{"formula": "orthorhombic Nb2WCN2", "sg": "Amm2, no. 38", "xc": "PBEsol", "formation energy [eV/atom]": -0.89}
{"formula": "orthorhombic V2Hf2N3", "sg": "Imm2, no. 44", "xc": "OFR2", "remark": "doubtful: it includes the strain energy of another functional's geometry", "formation energy [eV/atom]": -1.38}
{"formula": "cubic IrTiP", "sg": "F-43m, no. 216", "xc": "PBEsol", "formation energy [eV/atom]": -0.95}
{"formula": "rhombohedral Al2TeSe", "sg": "R3m, no. 160", "xc": "PBEsol+D3", "formation energy [eV/atom]": -0.47}
{"formula": "cubic HfSrF6", "sg": "Fm-3m, no. 225", "xc": "RPA@r²SCAN", "formation energy [eV/atom]": -4.03}
{"formula": "hexagonal Ni6ScP4", "sg": "P-6m2, no. 187", "xc": "TPSS", "remark": "doubtful: it includes the strain energy of another functional's geometry", "formation energy [eV/atom]": -0.69}
{"formula": "rhombohedral Ga3B2Sb5", "sg": "R3m, no. 160", "xc": "optB86b-vdW", "remark": "doubtful: it includes the strain energy of another functional's geometry", "formation energy [eV/atom]": 0.23}
{"formula": "orthorhombic MoW3S2Se6", "sg": "Pmm2, no. 25", "xc": "r²SCAN+D3(BJ)", "formation energy [eV/atom]": -0.74}
{"formula": "tetragonal ZnSr3N2O", "sg": "P4/mmm, no. 123", "xc": "PBEsol", "remark": "doubtful: two programs disagree under PBEsol", "formation energy [eV/atom]": -1.27}
{"formula": "orthorhombic AlVNb6", "sg": "Cmmm, no. 65", "xc": "HSE06", "formation energy [eV/atom]": -0.10}
{"formula": "tetragonal Fe3MoSi2", "sg": "P4/mmm, no. 123", "xc": "MS-B86bl", "formation energy [eV/atom]": -0.31}
{"formula": "orthorhombic ZrTaC2", "sg": "Pmmn, no. 59", "xc": "rSCAN", "remark": "doubtful: it includes the strain energy of another functional's geometry", "formation energy [eV/atom]": -0.94}
{"formula": "triclinic Al2Na2SeS3", "sg": "P1, no. 1", "xc": "PBEsol", "formation energy [eV/atom]": -1.15}
{"formula": "tetragonal NbV2ZrN4", "sg": "P4/mmm, no. 123", "xc": "r²SCAN", "remark": "not the ground state", "formation energy [eV/atom]": -1.35}
{"formula": "cubic NiCa2SbO6", "sg": "Fm-3m, no. 225", "xc": "TM", "formation energy [eV/atom]": -2.01}
{"formula": "tetragonal PtOsCaSi2", "sg": "I-4m2, no. 119", "xc": "HSE06", "formation energy [eV/atom]": -0.85}
{"formula": "rock-salt quicklime", "xc": "MACE-MPA-0+D3(BJ) (machine-learned potential)", "formation energy [eV/atom]": -3.25, "expt.": "formation enthalpy = -635.1 kJ/mol, or -3.291 eV/atom (cubic, 298 K)"}
{"formula": "monoclinic indium(III) sulfide", "sg": "C2/m, no. 12", "xc": "LDA", "formation energy [eV/atom]": -0.66, "expt.": "In2S3 (I41/amd): formation enthalpy = -356 kJ/mol"}
{"formula": "Li2AuInCl6", "sg": "R3", "xc": "MACE-MPA-0 (machine-learned potential)", "formation energy [eV/atom]": -1.26}
{"formula": "Zr2CS", "sg": "R3m", "xc": "SCAN", "formation energy [eV/atom]": -1.56}
{"formula": "KAlO2", "sg": "P-3m1", "xc": "PBEsol", "formation energy [eV/atom]": -2.40, "expt.": "KAlO2 (Pbca): formation enthalpy = -1141 kJ/mol (298 K)"}
{"formula": "triclinic InLiNa2BrCl5", "sg": "P1, no. 1", "xc": "vdW-DF-cx", "remark": "doubtful: it includes the strain energy of another functional's geometry", "formation energy [eV/atom]": -1.65}
{"formula": "tetragonal indium(III) antimonide", "sg": "I4/m, no. 87", "xc": "MACE-MPA-0 (machine-learned potential)", "formation energy [eV/atom]": 0.04, "expt.": "InSb (F-43m): formation enthalpy = -30.5 kJ/mol, or -0.158 eV/atom"}
{"formula": "monoclinic Pb2GeSiO8", "sg": "C2/m, no. 12", "xc": "optB86b-vdW", "remark": "doubtful: it includes the strain energy of another functional's geometry", "formation energy [eV/atom]": -1.53}